First-principles data

| Compound | Space group | System | Theory | Remark | Result | measured |
|---|---|---|---|---|---|---|
| cubic TaFeCoBe | F-43m, no. 216 | - | HSE06 | - | calculated band gap 1.1 eV | - |
| tetragonal ScZr₃C₃O | P4/mmm, no. 123 | spin-orbit: if heavy | r²SCAN | - | phonon-limited resistivity at 300 K along the best direction in r2SCAN, with any correction for spin-orbit coupling 23.00 μΩ cm; ratio of the highest to the lowest resistivity by direction in r2SCAN, with any correction for spin-orbit coupling 1.06; phonon-limited resistivity at 77 K by Ziman's formula in r2SCAN, with any correction for spin-orbit coupling 1.48 μΩ cm; rise of the phonon-limited resistivity with temperature at 300 K 0.478 % per K; Drude lifetime of the electrons at 300 K in r2SCAN, with any correction for spin-orbit coupling 12.2 fs; plasma energy in r2SCAN, with any correction for spin-orbit coupling 4.13 eV | - |
| rhombohedral CaSnSe₂ | R-3m, no. 166 | - | r²SCAN+rVV10 | - | volume 27 Å³ per atom | - |
| MgAgSb | F-43m | (311) surface | r²SCAN | may be polar | surface energy 0.6 J/m² | - |
| trigonal Cd₅Se₄S | P3m1, no. 156 | - | r²SCAN+rVV10 | - | formation energy -0.7 eV per atom | - |
| orthorhombic YBeSi₂ | Cmcm, no. 63 | - | r²SCAN+rVV10 | - | bulk modulus 98 GPa | - |
| orthorhombic KSi₃As₃ | Pmn2₁, no. 31 | - | DD-r²SCANH with spin-orbit coupling | - | excess of the least direct gap over the band gap by DD-r2SCANH 0.04 eV | - |
| orthorhombic Be₂SiO₄ | Pnma, no. 62 | - | r²SCAN | - | bulk modulus 136 GPa | Be2SiO4 (R-3): bulk modulus = 212.8 GPa (isotropic average of measured elastic constants) |
| Nd3Se4 | I-43d | - | r²SCAN+rVV10 | - | density 7.03 g/cm³; energy above competing phases 28 meV/atom; states at Fermi level 0.70 per eV per atom | - |
| trigonal HgCd₂PoTe₂ | P3m1, no. 156 | start: HSE06 | G₀W₀@HSE06 with spin-orbit coupling | - | margin of the class by G0W0 0.15 eV | - |
| rhombohedral Pb₂SnGeTe₄ | R3m, no. 160 | - | HSE06 | - | formation energy -0.3 eV per atom | - |
| tetragonal NaBa₄Be₂Zr₂B₆O₁₈ICl₂ | P4₂nm, no. 102 | - | PBEsol | - | shear modulus 25 GPa; Young's modulus 66 GPa | - |
| hexagonal Li₃Nb₄O₇F | P6₃mc, no. 186 | - | HSE06 | - | magnetic moment 0.0 μB per atom | - |
| orthorhombic Zn₂NiO₄ | Imma, no. 74 | - | r²SCAN+U | - | calculated band gap 0.0 eV | - |
| tetragonal MgTlBi | P4/nmm, no. 129 | - | HSE06 | - | calculated least direct gap 0.85 eV | - |
| (112) tetragonal Pd₅AgHg₂ surface | I4/mmm, no. 139 | - | r²SCAN | - | work function 4.7 eV | - |